Computed values

| formula | space group | system | method | remark | result | observed |
|---|---|---|---|---|---|---|
| FePI | Pmn2_1 | neutral Cu_{i}, vs. pure elements, 24 atoms/cell | DFT-PBEsol | - | defect formation energy 1.5 eV | - |
| In2Si2O7 | C2/m | neutral Cu_{i}, 33 atoms per supercell | PBE+D3 | - | computed widest gap near the Fermi level 1.043 eV; computed gap between filled and empty levels 0.000 eV | - |
| ScAuGe | F-43m | - | hybrid DFT (HSE06) | - | computed smallest direct gap 1.063 eV | - |
| BiSbS3 | Pnma | sheet, 1 layer | HSE06@PBE | - | computed smallest direct gap 2.272 eV | - |
| ScZnInO4(11-20) | R3m | t_film = 6.8 Å | DFT-PBEsol | - | surface energy 1.1 J/m2 | - |
| spinel CdFe2O4 | Fd-3m | - | DFT-PBE | - | density 5.592 g/cm³; mean distance to the nearest neighbour 2.079 Å; lattice constant a 8.813 Å; mean distance from Cd to its 4 nearest neighbours 2.166 Å | density = 5.76 g/cm³ (spinel, X-ray density), a = 8.69 Å (cF56) |
| Ge2BiSbTe5(010) | Cm | t_film = 12.3 Å | hybrid DFT (HSE06) | doubtful: the step to a band edge, which was taken from another method's bands, may not hold here | computed band gap 1.1 eV | - |
| ordered Hg0.5Zn0.5S0.5Se0.5(11-20) | P3m1 | t_film = 6.1 Å | optB88-vdW | - | electron affinity 4.5 eV | - |
| InGa2As3(11-20) | P3m1 | t_film = 4.2 Å | vdW-DF-cx | doubtful: it includes the strain energy of another functional's geometry | surface energy 0.6 J/m2 | - |
| Ag(111) | Fm-3m | t_film = 14.4 Å | DFT-PBEsol | - | density of states within about 0.2 eV of the Fermi level 0.292 states/eV per atom | - |
| chalcopyrite MgSiP2 | - | - | DFT-PBEsol | - | bulk modulus 75 GPa | - |
| InAlO3 | Cm | - | DFT-PBEsol | - | volume 11 Å³/atom | - |
| InGaP2 | Pmn21 | (100) surface, 8.1 Å film | DFT-PBE | - | surface energy 0.5 J/m2 | - |
| Mg3Cd5S8 | Pm | - | PET-OMAD-S+D3(BJ) (machine-learned potential) | - | shear modulus (Hill average) 15.42 GPa; Young's modulus (Hill average) 42.77 GPa; highest zone-centre vibration of the computed cell 383.1 cm⁻¹; Poisson's ratio (Hill average) 0.387; longitudinal speed of sound in a polycrystal 4.574 km/s; transverse speed of sound in a polycrystal 1.967 km/s | - |
| Al4AsSb3 | R3m | (11-20) surface, 4.3 Å film | PBE+D3(BJ) | - | electron affinity 3.7 eV | - |
| tetragonal γ-LiAlO2 | - | Zn_{Li}, 12.5% Zn doping | DFT-PBE | doubtful | net spin moment of the cell 0.217 μB; largest spin moment on one atom 0.021 μB | - |
| GdPt3 | - | (111)-oriented slab, t ≈ 9 Å, outermost Gd atoms replaced with Zr | DFT (r2SCAN) | - | density of states within about 0.2 eV of the Fermi level 0.833 states/eV per atom; spin polarisation near the Fermi level -0.69 %; largest spin moment on one atom 6.985 μB | - |
| dhcp Co(0001) | - | t_film = 4.0 Å | DFT-PBEsol | - | work function 5.2 eV | Co (hcp, P63/mmc): work function = 5.1 eV ((0001) face, 300 K, photoemission) |
| Ba2BiSb2(001) | Immm | t_film = 10.0 Å | DFT-PBEsol | - | computed band gap 0.0 eV | - |
| TiNb2CN2(010) | Imm2 | t_film = 8.7 Å | DFT-PBE | - | density of states within about 0.2 eV of the Fermi level 0.447 states/eV per atom | - |
| Na2H | P-3m1 | neutral V_{H}, 27 atoms per supercell | DFT (LDA) | - | density of states within about 0.4 eV of the Fermi level 0.200 states/eV per atom | - |
| VSnSe2S2 | - | ultrathin sheet | DFT (LDA) | doubtful: the average over energy may be far from the value at the Fermi level itself, and can even change the other way | density of states within about 0.4 eV of the Fermi level 0.467 states/eV per atom | - |
| ordered Ge2Sn0.5Si0.5N4 | Pm | - | vdW-DF-cx | doubtful: it includes the strain energy of another functional's geometry | energy of mixing from Ge2SiN4 and Ge2SnN4 in the Pm structure 36.48 meV/atom | - |
| WSSe | P-3m1 | sheet, 2 layers | DFT (LDA) | doubtful: it includes the strain energy of another functional's geometry | cleavage energy 0.3 J/m2 | - |
| K4AgAuAs2 | C2/m | - | revPBE | - | computed band gap 1.1 eV | - |
| ordered Ga0.5Al0.5As0.5Sb0.5(11-20) | P3m1 | t_film = 10.6 Å | DFT-PBE | - | surface energy 0.4 J/m2 | - |
| MoFeCuMg(110) | P4mm | t_film = 7.5 Å | DFT-PBE | - | work function 4.0 eV | - |
| SbSe3 | P4/mmm | (100) surface, 11.6 Å film | DFT (r2SCAN) | - | density of states within about 0.2 eV of the Fermi level 0.497 states/eV per atom | - |
| IrCuAl3(11-20) | P3m1 | t_film = 6.3 Å | revPBE | - | density of states within about 0.2 eV of the Fermi level 0.452 states/eV per atom | - |
| altaite (PbTe) | - | Sb_{Pb}, 25% Sb doping | DFT-PBEsol | - | lattice constant a 6.385 Å; mean distance from the doped site to its 6 nearest neighbours 3.193 Å; change in volume per atom -2.361 % | - |
| chalcopyrite CuInSe2 | I-42d | - | DFT-PBE | - | volume 25 Å³/atom | volume = 24.30 Å³/atom (293 K, diffraction) |
| MoSSe | P-3m1 | ultrathin sheet, 5 layers thick | PBE+D3(BJ) | - | mean distance to the nearest neighbour 2.445 Å; height between the outermost atoms 28.20 Å; mean spacing of the layers 6.237 Å | - |